First-principles data

* Cd2MoSiO6 (Fm-3m): r2SCAN meta-GGA net magnetic moment 0.18 μB/atom
* CoFe3 (Cmmm), +0.75% uniaxial strain along [001]: DFT-LDA net magnetic moment 1.98 μB/atom; vs experiment: unstrained Fe0.75Co0.25 (alloy, Im-3m): saturation moment per atom = 2.45 μB (magnetization)
* NV (Fm-3m), on the lattice of NbN: AM05 net magnetic moment 0.26 μB/atom
* O8TaV2W (Cmm2), on the lattice of TaNb2WO8: GGA-PBEsol net magnetic moment 0.25 μB/atom
* ScSe2Te2V (P-6m2), +2% biaxial strain in the (0001) plane: DFT-LDA net magnetic moment 0.11 μB/atom
* O4RhSr2 (I4/mmm): LDA+U net magnetic moment 0.05 μB/atom
* NaFeMnO4 (Imma), -1.5% uniaxial strain along [001]: GGA-PBE net magnetic moment 0.26 μB/atom
* Co3Pd (R-3m), -1.5% biaxial strain in the (0001) plane: GGA-PBE net magnetic moment 1.33 μB/atom
* Nb3Ni13V2 (Cmmm): GGA-PBE net magnetic moment 0.00 μB/atom
* MnFeCoAl (F-43m): GGA-PBEsol net magnetic moment 0.75 μB/atom; vs experiment: saturation moment per atom = 0.775 μB (5 K, SQUID magnetometry)
* Li3Ni4O8Zn (R-3m): r2SCAN meta-GGA net magnetic moment 0.31 μB/atom
* Fe3Co2Ni (P4/mmm): WC net magnetic moment 2.10 μB/atom
* MnRbSb (P4/nmm), on the lattice of CsMnSb: PBE+U net magnetic moment 0.00 μB/atom
* MnNi3Pt2 (P4/mmm): GGA-PBEsol net magnetic moment 0.96 μB/atom
* MnSiV2 (Fm-3m): GGA-PBEsol net magnetic moment 0.02 μB/atom
* AlB4GaMn4 (C2/m), +1.5% biaxial strain in the (010) plane: GGA-PBEsol net magnetic moment 0.20 μB/atom
* double perovskite CrFeLa2O6 (R-3), +3% uniaxial strain along [1-100], other dimensions held: GGA-PBEsol net magnetic moment 0.20 μB/atom
* FeZnTe2 (P-4m2): r2SCAN+rVV10 net magnetic moment 0.00 μB/atom
* rock-salt ErSb, -2% biaxial strain in the (111) plane: GGA-PBE net magnetic moment 1.32 μB/atom
* CrGaMn2N (Pmm2): DFT-LDA net magnetic moment 0.35 μB/atom
* cubic Sr2NiWO6 (Fm-3m): WC net magnetic moment 0.20 μB/atom
* CuFeNbO4 (P4_322): r2SCAN meta-GGA net magnetic moment 0.28 μB/atom
* Cr4S3Se3 (R3): GGA-PBEsol net magnetic moment 0.00 μB/atom
* CuLiO4V (Imma), -4.5% biaxial strain in the (010) plane: r2SCAN meta-GGA net magnetic moment 0.14 μB/atom; vs experiment: unstrained CuLiO4V (Imma): saturation moment per atom = 0.1643 μB (single crystal, in a saturating field, along c, 1.3 K, pulsed-field magnetisation)
* B2 FeRh: AM05 net magnetic moment 2.11 μB/atom; vs experiment: saturation moment per atom = 1.85 μB (CsCl-type, polycrystal, 52.0 at.% Rh; high-temperature ferromagnetic phase, extrapolated to 0 K, magnetization)
* CuMnO2 (P-1): mBJ net magnetic moment 0.00 μB/atom
* AlMn6Sn (P-6m2): GGA-PBE (remark: not the ground state) net magnetic moment 1.35 μB/atom
* AlLiMn4Se8 (F-43m): WC (remark: not the ground state) net magnetic moment 1.09 μB/atom
* Al2IrMnPt4 (R-3m): r2SCAN meta-GGA net magnetic moment 0.54 μB/atom
* CsFeS2 (Immm), +1.5% uniaxial strain along [010], other dimensions held: GGA-PBEsol net magnetic moment 0.00 μB/atom
* AsFeSSb (P4/nmm): r2SCAN meta-GGA net magnetic moment 0.63 μB/atom
* AgCoCu (Imm2): r2SCAN meta-GGA net magnetic moment 0.59 μB/atom